compound, space group, case, functional, remark, result, expt.
ordered PbS0.5Se0.5(110) slab, "I41/amd, #141", film thickness 8.5 Å, HSE06 hybrid DFT, -, theoretical minimum direct band gap 1.933 eV, "bulk PbS0.5Se0.5 (alloy, Fm-3m): band gap 0.33 eV (300 K)"
double perovskite Ba2CaTeO6(110) slab, -, film thickness 11.8 Å, r2SCAN+SOC, -, valence band maximum below the vacuum level 5.5 eV, -
HfZrNb2N4(11-20) slab, "P3m1, #156", film thickness 4.6 Å, HSEsol, doubtful: it includes the strain energy of another functional's geometry, surface energy γ 2.7 J m⁻², -
NbMoO4, "I-4m2, #119", "neutral Nb-on-Mo antisite, 30-atom cell, chemical potentials of the pure elements", DFT (PBEsol), -, energy of formation -2.3 eV, -
Mg2AgInS4(010) slab, "Cm, #8", film thickness 4.1 Å, r2SCAN meta-GGA, -, theoretical VBM–CBM gap 2.5 eV, -
Ag2Cu3Al2(001) slab, "C2/m, #12", film thickness 13.8 Å, vdW-DF2, -, WF 4.6 eV, -
Hf2ZrS4Se2, "Cm, #8", "nanosheet, 2L", r2SCAN+rVV10, doubtful, electron affinity 5.1 eV, -
HfZr2(10-10) slab, "P6/mmm, #191", film thickness 8.6 Å, MGGAC, -, electronic DOS in a window of about ±0.2 eV centered on the Fermi energy 1.116 states/eV per atom, -